Calculated properties

We ran revPBE on the (1 0 0) facet of Al$_3$PAs$_2$ (I-4m2) (8.0-Å-thick slab) and found that its ionization potential is 5.37 eV.
When the (10-10) facet of TiFeS$_2$ (P-3m1) (11.6-Å-thick slab) is calculated with DFT-PBE, the surface energy is 0.56 J/m².
When Mg$_2$SnSiN$_4$ (I-4) is calculated with DFT-PBE, the calculated widest gap near the Fermi level is 2.016 eV and the calculated gap between filled and empty levels is 2.016 eV.
We ran DFT-PBE on cadmium substituting for gallium in In$_2$GaSbAs$_2$ (P3m1) (1 in every 4 substituted) and found that its substitution energy is 0.75 eV.
When the (0 1 0) facet of In$_2$Ga$_2$As$_3$Sb (Cm) (6.3-Å-thick slab) is calculated with DFT-PBEsol, the electron affinity is 4.69 eV.
In experiments on GaAlO3 (alloy, R-3c), the band gap is 6.45 eV (film, XPS energy-loss onset). When GaAlO$_3$ (R-3c) is calculated with PW91, the calculated band gap is 3.09 eV.
We ran DFT (LDA) on a neutral gallium-on-phosphorus antisite in wurtzite gallium(III) phosphide (36-atom simulation cell) and found that its mean outward shift of the defect site's first shell of neighbours is 0.058 Å and its largest shift of a host atom is 0.091 Å.
We ran DFT-PBE on the (001) surface of MnWO4 (P2/c) (5.0 Å film) and found that its ionization potential is 5.65 eV.
When a two-dimensional structure of HfPt$_3$S$_3$Te$_3$Se$_2$ is calculated with DFT-PBEsol, the mean distance to the nearest neighbour is 2.487 Å, the height between the outermost atoms is 3.384 Å, the lattice constant a is 3.700 Å, the lattice constant b is 12.61 Å, the mean distance from Se to its 3 nearest neighbours is 2.567 Å and the mean distance from Te to its 3 nearest neighbours is 2.692 Å.
When SiGe$_7$ (P-43m) is calculated with PET-OMat-S (machine-learned potential), the volume is 23.4 Å³ per atom.
We ran DFT-PBE on a (001) thin film of MoNi (film thickness ca. 11 Å, Miller indices {001} referred to the underlying tetragonal lattice) and found that its lattice constant a is 3.140 Å, its mean distance to the nearest neighbour is 2.514 Å and its height between the outermost atoms is 9.223 Å.
We ran DFT-PBEsol on a neutral Ga interstitial in Ga2AsBi (R3m) (28-atom cell, from the pure elements) (remark: doubtful: it includes the strain energy of another functional's geometry) and found that its formation energy is 1.65 eV.